DFT results

With PBEsol, we obtain for the (100) surface plane of AlInCu2Te4 [I-4] (15.2 Å slab) an ionization potential of 4.7 eV.

With MACE-MPA-0 (machine-learned potential), we obtain for Fe2CoPdNi2 [C2/m] (remark: without LO-TO splitting) a highest phonon wavenumber at q = 0 (without LO–TO splitting) of 239 1/cm.

With rVV10, we obtain for a freestanding sheet of VHfS2Se2 a magnetization M of 0.2 μB per atom.

Calculations on gallium replacing tin in Sn2FeNb6 [P31m] (1 out of 6) with HISS yield an electronic density of states near the Fermi level (within about 0.4 eV) of 0.389 states/eV per atom.

With HSE06, we obtain for YCuIn [P31m] an electronic density of states near the Fermi level (within about 0.4 eV) of 0.363 states/eV per atom.

With r²SCAN+D3(BJ), we obtain for a neutral hydrogen interstitial in CsHSe [R3m] (36 atoms per supercell, pure elements as reference) (remark: doubtful: it includes the strain energy of another functional's geometry) an E_form of 1.3 eV.

Calculations on Pt3Co3Re2MnV3 [P-1] with r²SCAN (remark: doubtful) yield an average distance from Re to its 12 nearest neighbors of 2.660 angstrom.

With HSE06, we obtain for the (11-20) surface plane of Bi2CuCs5 [R-3m] (12.9 Å slab) an ionization potential of 2.3 eV.

With r²SCAN+SOC, we obtain for the (10-10) surface plane of SnRhLu [P-62m] (13.0 Å slab) a calculated band gap E_g of 0.0 eV.

With PET-MAD-S 1.6 (machine-learned potential), we obtain for the (001) surface of SrAuSn2 [Cmcm] (9.3 Å film) an E_surf of 0.6 J/m².

With PBEsol, we obtain for CoFeMn2 [I-4m2] (remark: doubtful) a v_L (polycrystal) of 6.903 km s⁻¹, a shear sound speed (polycrystalline) of 4.178 km s⁻¹ and a θ_D^el of 630.1 K.

Calculations on Y4CoNi3Sn2 [Cm] with r²SCAN yield a ΔE_f of -0.5 eV per atom.

With rSCAN, we obtain for PbGaV4 [P4/mmm] a calculated band gap E_g of 0.0 eV.

With HSE06, we obtain for gold replacing silver in CdCuAgGeSe4 [I-4] (1 out of 4) an energy of substitution of 0.6 eV.

With HSE06, we obtain for the (11-20) surface plane of hexagonal Gd2O3 (5.6 Å slab) a calculated band gap E_g of 3.0 eV. In experiments on bulk Gd2O3 (Ia-3), the band gap is 5.2 eV.

Calculations on Bi2MnMgS4Cl2 [C2/m] with PBEsol (remark: not the ground state) yield a shear sound speed (polycrystalline) of 2.183 km s⁻¹ and a θ_D^el of 258.5 K.

With optB86b-vdW, we obtain for chlorine replacing sulfur (site 3 of 3) in Pt2Ti2S3Se5 [Pm] (Cl doping level: 16.7%) an electronic density of states near the Fermi level (within about 0.4 eV) of 0.397 states/eV per atom.

Calculations on a neutral missing selenium atom (site 2 of 2) in AgSe2O5 [P-1] (32-atom host supercell) with TM yield a total spin moment per cell of 0.000 Bohr magnetons and a maximum spin magnetic moment on a single atom of 0.350 Bohr magnetons.

Calculations on Al4GaIn3Sb7As [Pm] with MACE-MPA-0 (machine-learned potential) yield a volume of 31 A^3/atom.

With PBEsol, we obtain for the (001) surface plane of VSiO3 [C2/c] (5.0 Å slab) (remark: not the ground state) a maximum spin magnetic moment on a single atom of 1.613 Bohr magnetons.

With HSE06, we obtain for the (11-20) surface plane of AlYMgGe2 [P3m1] (6.4 Å slab) a calculated minimum direct band gap of 0.356 eV.

Calculations on a neutral tantalum-on-lithium antisite in TaLiNa2S4 [P-42m] (32 atoms per supercell, pure elements as reference) with HSE06 (remark: doubtful: it includes the strain energy of another functional's geometry) yield an E_form of 2.2 eV.

With SCAN, we obtain for the (001) surface plane of TlCl [Fm-3m] (12.7 Å slab) an electron affinity χ of 2.5 eV.

With r²SCAN+SOC, we obtain for a neutral phosphorus interstitial in Cu2Zr2P3 [P-1] (28-atom host supercell) an electronic density of states near the Fermi level (within about 0.4 eV) of 0.325 states/eV per atom.

With r²SCAN, we obtain for a neutral missing tantalum atom in Ni3Rh3Ta2 [Pmmm] (32 atoms per supercell, pure elements as reference) (remark: doubtful: it includes the strain energy of another functional's geometry) an E_form of 3.5 eV.

With PBEsol, we obtain for the (010) surface of K2HgTe2 [C2/m] (10.6 Å film) an ionization potential of 4.7 eV.

Calculations on W4Mo4Nb2Ta [C2/m] with r²SCAN yield a volume of 16 A^3/atom.

With optB88-vdW, we obtain for perovskite SnSrO3 [Pnma] a calculated maximum bandgap in the neighbourhood of the Fermi energy of 1.660 eV and a calculated occupied-unoccupied gap of 1.660 eV. In experiments on it, the band gap is 4.1 eV.

With PET-OMAD-S (machine-learned potential), we obtain for a neutral C-on-Si antisite (site 4 of 4) in TaSi2C3 [Cm] (36-atom cell, from the pure elements) an E_form of 3.6 eV.

With MACE-MPA-0 (machine-learned potential), we obtain for HfPd2Au6 [C2/m] a G_H of 35.17 GPa, a Young's modulus E in the Hill approximation of 97.49 GPa, a Voigt-Reuss-Hill Poisson ratio ν_VRH of 0.386, a v_L (polycrystal) of 3.386 km s⁻¹, a shear sound speed (polycrystalline) of 1.459 km s⁻¹ and a θ_D^el of 188.8 K.

Calculations on the (100) surface of CeCu2Si2 [I4/mmm] (8.1 Å film) with MS-PBEl yield an E_vac − E_F of 3.8 eV.

Calculations on a neutral B vacancy in K3BP2 [C2/c] (24-atom cell) with HSE06 yield an average outward relaxation of the first-neighbor shell around the defect of -0.681 angstrom and a maximum displacement of a host atom from its unrelaxed position of 0.690 angstrom.